AlIn3Se4 in Pm-3m by r2SCAN → density of electronic states g(E) within roughly 0.4 eV on either side of the Fermi level 0.439 states/eV per atom, maximum phonon frequency at Γ (simulation cell) 151.0 1/cm
Cd2Hg2Se3Te in No. 156 by r2SCAN+rVV10 → mean atomic volume 30.2 Å^3/atom
Zn3Ir in No. 139, lattice parameters set to Zn3Al values by PET-OMAD-S (machine-learned potential) (remark: without LO-TO splitting) → highest optical phonon frequency at Γ 182 1/cm
MgCd5HfO8 in Immm by r2SCAN+D3(BJ) → directionally averaged hole effective mass (harmonic mean) 0.840 m_e
K2RbBiF6 in No. 146, +2% biaxial strain parallel to (11-20) by HSE06 → calculated bandgap energy 6.25 eV
BaSr2FeO5 in No. 71 by optB86b-vdW+U → net spin moment 0.44 μB/atom
MgGa in P-6m2 by PBEsol → mean atomic volume 19.2 Å^3/atom; vs measured: MgGa (I41/a): volume = 19.16 Å³/atom (diffraction)
Hf2TiN2 in No. 166, shear strain of +2.25% between the [0001] and [1-100] directions by r2SCAN (remark: without LO-TO splitting) → highest optical phonon frequency at Γ 518 1/cm
Ba2LaRuO6 in R-3, +1% uniaxial strain along [0001] by PBEsol (remark: not the ground state) → mean atomic volume 15.4 Å^3/atom; vs measured: unstrained Ba2LaRuO6 (P-1): volume = 15.59 Å³/atom (diffraction)
Sn6SiO8 in No. 216, shear strain of +3.38% between the [110] and [001] directions by r2SCAN+D3(BJ)-ATM (remark: doubtful: the cells may differ in a second way, such as a distortion that only some of them made, so their differences needn't come from the stated change) → directionally averaged long-wavelength refractive index 2.222
CaIrGaMg in No. 160 by r2SCAN+rVV10 → calculated bandgap energy 0.00 eV
InScO3 in No. 194 by PBEsol (remark: without LO-TO splitting) → highest optical phonon frequency at Γ 634 1/cm
cubic Cs2AgInCl6 by PBEsol → calculated bandgap energy 0.79 eV
SrHOI in No. 186, 3 GPa by HSE06 → calculated bandgap energy 4.91 eV
TaAu in No. 67, 10 GPa by r2SCAN → distance from Ta to its farthest first-shell neighbor 3.028 Å, volume change -4.653 %
Fr4BiAsP4 in Fmm2 by r2SCAN (remark: doubtful: the cell and its end members may not have kept one structure) → mixing energy relative to Fr2AsP2 and Fr2BiP2 in the Fmmm structure 2.542 meV/atom